Computed values

1. SrGaBi2 (P4/mmm): r2SCAN a-axis length 4.901 Å, cell length c 4.953 Å, density ρ 8.030 g/cc, mean NN distance 3.465 Å
2. GaB₄AsSb₄ (Cm, monoclinic), (001) plane strained biaxially by -1.2%: r2SCAN a-axis length 12.32 Å, cell parameter along the b axis 3.714 Å, cell length c 9.292 Å, density ρ 6.006 g/cc, mean NN distance 2.234 Å, distance from arsenic to the closest atom in its first coordination shell 2.097 Å
3. Al₄PbBaS₈ (P422, tetragonal): HSE06 a-axis length 7.611 Å, cell length c 5.909 Å, density ρ 3.439 g/cc, mean NN distance 2.390 Å, distance from aluminum to the closest atom in its first coordination shell 2.249 Å, distance from Al to its farthest first-shell neighbor 2.269 Å
4. Ni₃Pt₂CoSi₆ (P4mm, tetragonal), uniaxial strain ε = -0.5% along [110]: r2SCAN a-axis length 3.239 Å, cell length c 14.25 Å, density ρ 8.812 g/cc, mean NN distance 2.320 Å, distance from cobalt to the closest atom in its first coordination shell 2.222 Å, distance from Co to its farthest first-shell neighbor 2.452 Å
5. Ni₃Co₅Pt₂ (P3m1, trigonal), under 10 GPa: PBEsol a-axis length 2.546 Å, cell length c 19.95 Å, density ρ 12.77 g/cc, mean NN distance 2.419 Å, distance from platinum to the closest atom in its first coordination shell 2.546 Å, distance from Pt to its farthest first-shell neighbor 2.623 Å
6. NiCoCaSi₂ (P4₂/mmc, tetragonal): r2SCAN a-axis length 3.907 Å, cell length c 9.783 Å, density ρ 4.756 g/cc, mean NN distance 2.429 Å
7. Ni₄TiHf₂Ge₄ (Immm, orthorhombic): r2SCAN a-axis length 3.879 Å, cell parameter along the b axis 6.414 Å, cell length c 12.73 Å, density ρ 9.753 g/cc, mean NN distance 2.458 Å, distance from germanium to the closest atom in its first coordination shell 2.348 Å
8. Co₅Ti₃ (Cmmm, orthorhombic), uniaxial strain ε = -0.5% along [001]: PBEsol a-axis length 6.428 Å, cell parameter along the b axis 7.634 Å, cell length c 3.842 Å, density ρ 7.720 g/cc, mean NN distance 2.433 Å, distance from cobalt to the closest atom in its first coordination shell 2.377 Å
9. BiAlO3 (Pcca): HSE06 a-axis length 5.339 Å, cell parameter along the b axis 5.035 Å, cell length c 9.944 Å, density ρ 7.056 g/cc, mean NN distance 1.852 Å; vs lab value: BiAlO3 (perovskite, R3c): density 8.201 g/cm³ (from unit-cell volume)
10. GaZnCu₂Te₄ (I-4, tetragonal): r2SCAN a-axis length 5.993 Å, cell length c 12.00 Å, density ρ 5.952 g/cc, mean NN distance 2.574 Å, distance from zinc to the closest atom in its first coordination shell 2.635 Å, distance from Zn to its farthest first-shell neighbor 2.635 Å
11. C₆H₄F₈N₂O₆ (P-1, triclinic), uniaxial strain ε = -1.5% along [100]: HSE06+D3 a-axis length 4.942 Å, cell parameter along the b axis 6.346 Å, cell length c 8.996 Å, density ρ 2.112 g/cc, mean NN distance 1.260 Å, distance from oxygen to the closest atom in its first coordination shell 1.199 Å
12. scrutinyite (PbO₂), under 8 GPa: r2SCAN a-axis length 5.073 Å, cell parameter along the b axis 5.704 Å, cell length c 5.345 Å, density ρ 10.27 g/cc, mean NN distance 2.101 Å, distance from oxygen to the closest atom in its first coordination shell 2.101 Å; vs lab value: PbO2 (Pbcn): a = 4.947, b = 5.951, c = 5.497 Å (diffraction, on the paper's own axes); PbO2 (α, columbite, Pbcn) at ambient pressure: density 9.8 g/cm³ (X-ray density)
13. BiY₄Sb₃ (Cmmm, orthorhombic): r2SCAN a-axis length 8.827 Å, cell parameter along the b axis 12.48 Å, cell length c 4.408 Å, density ρ 6.359 g/cc, mean NN distance 3.109 Å, distance from antimony to the closest atom in its first coordination shell 3.099 Å
14. In₄GaAs₄Bi (R3m, rhombohedral): r2SCAN a-axis length 4.355 Å, cell length c 53.28 Å, density ρ 5.908 g/cc, mean NN distance 2.616 Å
15. Cr4ZrSe8 (P-3m1), +2.25% biaxial strain in the (0001) plane: PBEsol a-axis length 7.255 Å, cell length c 5.696 Å, density ρ 5.954 g/cc, mean NN distance 2.530 Å, distance from zirconium to the closest atom in its first coordination shell 2.687 Å, distance from Zr to its farthest first-shell neighbor 2.848 Å
16. Ga₃PtCd₃Ge₂ (P-62m, hexagonal), under 6 GPa: r2SCAN a-axis length 6.838 Å, cell length c 3.978 Å, density ρ 9.140 g/cc, mean NN distance 2.658 Å, distance from gallium to the closest atom in its first coordination shell 2.617 Å, distance from Ga to its farthest first-shell neighbor 3.115 Å